Computed values

HSEsol+SOC predicts that LaZnPO in P4/nmm, tetragonal has a calculated band gap E<sub>g</sub> of 1.4 eV. In experiments on it, the band gap is 1.5 eV (approximate).

HSE06 predicts that Hf<sub>2</sub>Nb<sub>2</sub>CN<sub>2</sub> in Imm2, orthorhombic has a calculated band gap E<sub>g</sub> of 0.0 eV.

HSE06 gives the InGaSb<sub>2</sub> (110) surface in Pmc2<sub>1</sub>, orthorhombic (thickness t = 3.9 Å) a calculated band gap E<sub>g</sub> of 1.8 eV. In experiments on bulk Ga0.5In0.5Sb (alloy, F-43m), the band gap is 0.43 eV.

r2SCAN+rVV10 gives CaGe<sub>2</sub>O<sub>5</sub> in Pbam, orthorhombic a calculated band gap E<sub>g</sub> of 3.7 eV.

PBEsol predicts that the Nb<sub>5</sub>GaSn<sub>2</sub> (001) surface in C2/c, monoclinic (thickness t = 11.5 Å) has a calculated band gap E<sub>g</sub> of 0.0 eV. When bulk Nb5GaSn2 (I4/mcm) is measured, the band gap is 0 eV (a metal, no gap).

HSE06 predicts that the Li<sub>3</sub>Ba<sub>2</sub>NbN<sub>4</sub> (001) surface in C2/c, monoclinic (thickness t = 4.8 Å) has a calculated band gap E<sub>g</sub> of 2.0 eV.

HSEsol predicts that HfTiN in P3m1, trigonal has a calculated band gap E<sub>g</sub> of 0.0 eV.

r2SCAN+SOC predicts that YAu2Ga2 in P4/nmm has a calculated band gap E<sub>g</sub> of 0.0 eV.

HSE06 gives the Ga<sub>2</sub>PSb (010) surface in C2/m, monoclinic (thickness t = 5.5 Å) a calculated band gap E<sub>g</sub> of 0.0 eV.

GW (G0W0@r2SCAN) predicts that GaInAs<sub>2</sub> in Pmc2<sub>1</sub>, orthorhombic has a calculated band gap E<sub>g</sub> of 0.8 eV. In the lab, Ga0.5In0.5As (alloy, F-43m) shows a band gap of 0.75 eV.

HSE06 gives a (110) slab of Zr<sub>4</sub>FeAg (thickness ≈ 9 Å) a calculated band gap E<sub>g</sub> of 0.0 eV.

mBEEF gives Sc<sub>3</sub>Co<sub>2</sub>Zn in P4/mmm, tetragonal a calculated band gap E<sub>g</sub> of 0.0 eV.